With HSE06+D3, we obtain for monoclinic SnPt3S2Se6 (#6) a calculated lowest direct bandgap of 1.346 eV.
Calculations on monoclinic Cs2PaF7 (#15) with DFT-PBEsol yield a calculated max. energy gap near E_F of 4.221 eV and a calculated HOMO-LUMO gap of 4.221 eV.
Calculations on tetragonal Cd4ZnS5 (#82) with DFT-r2SCAN yield a formation energy from the elements of -0.83 eV atom⁻¹.
With DFT-HSE06, we obtain for magnesium-site cadmium in tetragonal Mg2Pt9Sb (#123) (1 in 8) a density of states N(E) averaged over approximately E_F ± 0.4 eV of 0.480 states/eV per atom.
With AM05, we obtain for orthorhombic CaGa2Sn (#62) a calculated VBM–CBM gap of 0.00 eV.
Calculations on the (0001) surface plane of trigonal Ca2Pd6Sn (#164) (6.0 Å film) with DFT-r2SCAN (remark: doubtful) yield a WF of 4.33 eV.
With DFT-PBEsol, we obtain for the (110) surface of Pd7Al3 (C2/m) (3.9 Å film) a surface formation energy of 1.86 J/m2.
With WC, we obtain for trigonal Ti4V2C3N3 (#156) (remark: doubtful: it includes the strain energy of another functional's geometry) a formation energy from the elements of -1.29 eV atom⁻¹.
With GAM, we obtain for tetragonal Pb2TiSnO6 (#123) (remark: doubtful) an orientationally averaged effective hole mass (harmonic average) of 1.683 m_0.
Calculations on a two-dimensional crystal of Cr2PdTe6 with HISS yield a WF of 5.70 eV.
Calculations on the (110) surface plane of tetragonal Fe2CoPt2Ni (#99) (5.6 Å film) with DFT-HSE06 (remark: doubtful: it includes the strain energy of another functional's geometry) yield a surface formation energy of 1.90 J/m2.
Calculations on triclinic Mn2FePtNi6Pd2 (#1) with DFT-PBEsol yield a net magnetic moment μ of 1.21 μB per atom.
With DFT (LDA), we obtain for CsRbInBiI6 (F-43m) (remark: doubtful: the cell and its end members may not have kept one structure) a ΔH_mix relative to Cs2InBiI6 (Fm-3m) and Rb2InBiI6 (Fm-3m) of 0.008 meV atom⁻¹.
Calculations on the (110) surface plane of tetragonal CaZrIr2 (#123) (4.5 Å film) with HSE03 (remark: doubtful: it includes the strain energy of another functional's geometry) yield a surface formation energy of 1.42 J/m2.
Calculations on a sheet of SnI2O6F2 with r2SCAN+rVV10 yield an EA of 3.46 eV.
Calculations on germanium-site lead (site 1 of 2) in monoclinic Ba4Ge2O (#11) (1 in 8) with DFT-PBEsol yield a density of states N(E) averaged over approximately E_F ± 0.4 eV of 0.396 states/eV per atom.
With HISS+SOC, we obtain for the (110) surface plane of cubic RuRhZnSn (#216) (6.5 Å film) a WF of 4.65 eV.
Calculations on a neutral barium monovacancy (14-fold site) in tetragonal Ba2Ca2PBiO (#107) (35-atom cell, from the pure elements) with DFT-r2SCAN (remark: doubtful) yield an E_form of 4.07 eV.
With DFT-PBEsol, we obtain for cesium-site radium (10-fold site) in tetragonal Cs3MnI5 (#140) (1 in 12) a total spin moment per cell of 19 μB and a highest spin moment of any atom of 4.199 μB.
Calculations on hexagonal MgMoN2 (#194) with r2SCAN+D3(BJ)-ATM+SOC yield a calculated max. energy gap near E_F of 0.858 eV and a calculated HOMO-LUMO gap of 0.858 eV.
With TM, we obtain for a neutral barium monovacancy in tetragonal BaAgSn (#129) (24-atom cell) a density of states N(E) averaged over approximately E_F ± 0.4 eV of 0.700 states/eV per atom.
Calculations on gallium-site germanium in monoclinic Ag2Ga2Se3Te (#5) (1 in 8) with DFT-HSE06 (remark: doubtful: it includes the strain energy of another functional's geometry) yield an energy of substitution of 1.93 eV.
With PET-OMat-S (machine-learned potential), we obtain for a neutral germanium monovacancy in rhombohedral Mg2Cu3Ge (#166) (24-atom cell, from the pure elements) an E_form of 1.14 eV.
With DFT-PBEsol, we obtain for the (100) surface of In4GaN5 (Imm2) (5.2 Å film) a calculated VBM–CBM gap of 0.58 eV. As measured, Ga0.2In0.8N (alloy, P63mc) has a band gap of 0.98 eV (film, 10 K, photoluminescence).
Calculations on the (311) surface plane of L12 Pd3Sn (6.0 Å film) with PET-OMat-S+D3(BJ) (machine-learned potential) yield a surface formation energy of 2.01 J/m2.
Calculations on the (110) surface plane of tetragonal Pb3SnS2Se2 (#123) (11.9 Å film) with DFT (LDA) (remark: doubtful: it includes the strain energy of another functional's geometry) yield a surface formation energy of 0.37 J/m2.
Calculations on the (001) surface plane of orthorhombic VPt5Ni6 (#71) (11.3 Å film) with DFT-r2SCAN yield a surface formation energy of 2.10 J/m2.
With rVV10, we obtain for tungsten-site bismuth in trigonal WMo3Se7Te (#156) (1 in 4) (remark: doubtful: the moment doesn't fit the electron count, so bands are partly filled on this k-mesh) a total spin moment per cell of 0.556 μB and a highest spin moment of any atom of 0.100 μB.
With DFT (LDA), we obtain for a (110) surface slab of Sr2MgZn (about 8 Å thick) (remark: doubtful) a density of states N(E) averaged over approximately E_F ± 0.2 eV of 0.948 states/eV per atom.
Calculations on the (100) surface of CsAgCl2 (P4/nmm) (9.9 Å film) with DFT-r2SCAN yield a surface formation energy of 0.21 J/m2.
With BEEF-vdW, we obtain for strontium-site lutetium in orthorhombic Sr2Cu3O5 (#65) (1 in 8) (remark: doubtful: it includes the strain energy of another functional's geometry) an energy of substitution of -1.72 eV.
With PET-MAD-S 1.6 (machine-learned potential), we obtain for the (100) surface of Pb3S2Se (P21/m) (14.6 Å film) a surface formation energy of 0.36 J/m2.